DFT results

| crystal | symmetry | experiment | theory | result |
|---|---|---|---|---|
| NaMgAs | P4/nmm | - | r2SCAN+rVV10 | theoretical least direct gap 1.71 eV |
| NaCaTaS₄ | Pnma | - | HSE06 | theoretical least direct gap 3.49 eV |
| tristrontium tungstate (Sr₃WO₆) | R3̄ | - | r²SCAN | theoretical least direct gap 3.72 eV |
| Cs₂LiInF₆ | Fm3̄m | - | HSE06 | theoretical least direct gap 7.74 eV |
| α-lead fluoride | Pnma | PbF2 (cubic, Fm-3m): band gap = 5.0 eV | HSE06 | theoretical least direct gap 5.83 eV |
| YCrS3 | Pnma | - | HSE06 | theoretical least direct gap 1.15 eV |
| GaGeTe₃ | R3̄ | - | HSE06 | theoretical least direct gap 0.80 eV |
| In₂(CH₃)₄(B₁₂H₁₂) | C2/m | - | r2SCAN+rVV10 | theoretical least direct gap 4.93 eV |
| silver copper sulfide (AgCuS) | Cmcm | density = 6.194 g/cm³ (stromeyerite, X-ray density); AgCuS (room-temperature orthorhombic (beta), Cmc21): band gap = 0.9 eV (optical diffuse reflectance) | HSE06 | theoretical least direct gap 1.21 eV; density 5.86 g/cm³; energy above competing phases -7 meV/atom |
| CsLiHfS₃ | Cmcm | - | r²SCAN | theoretical least direct gap 2.12 eV |
| Cs₂SbCl₆ | I4₁/amd | - | HSE06 | theoretical least direct gap 0.95 eV; density 3.18 g/cm³; energy above competing phases -8 meV/atom |
| aluminum phosphate (AlPO₄) | Cmmm | AlPO4 (phase not stated): density = 2.57 g/cm³ (single crystal) | HSE06 | theoretical least direct gap 5.45 eV; density 4.22 g/cm³; energy above competing phases 355 meV/atom |
| AgInTe2 | I-42d | smallest direct gap = 1.12 eV (300 K, absorption) | HSE06 | theoretical least direct gap 0.99 eV |
| NaMgSb | P4/nmm | - | HSE06 | theoretical least direct gap 1.72 eV |
| RbSbSiO₅ | Pna2₁ | - | HSE06 | theoretical least direct gap 4.94 eV |
| CuAuThTe3 | Cmcm | - | HSE06 | theoretical least direct gap 0.77 eV |